Compound  Symmetry  Case  lab value  Theory  Result
Ba2ZrPbO6  Fm-3m  -2% biaxial strain in the (111) plane  -  HSE06@PBE  calculated energy gap 4.2 eV
Ni7AuIn4  P2/m  -  -  r²SCAN+rVV10  calculated energy gap 0.0 eV
cubic BaFeO3  -  ferromagnetic  BaFeO3 (R3m): volume 13.08 Å³/atom (293 K, diffraction)  DFT (PBEsol)  cell volume per atom 12 Å³ per atom
orthorhombic intermetallic ScAuZn  Cmcm, no. 63  -  -  DFT (PBEsol)  cell volume per atom 18 Å³ per atom
hexagonal intermetallic YCo4Ni  P-6m2, no. 187  -  -  DFT (PBE)  formation enthalpy -0.1 eV/atom
MgZn2S3  Cc  +1.8% shear strain between [001] and [010]  -  DFT (PBEsol)  calculated minimum vertical band gap 2.416 eV
rhombohedral mercury zinc sulfide HgZnS2  R3m, no. 160  -  -  DFT (r2SCAN)  calculated energy gap 0.9 eV
wurtzite GeSi  P63mc, no. 186  -  Si0.5Ge0.5 (alloy, amorphous): optical gap 1.43 eV (film, hydrogenated a-Si,Ge:H, about 50 at.% Ge, magnetron sputtered, Tauc plot)  DFT (r2SCAN)  calculated energy gap 0.6 eV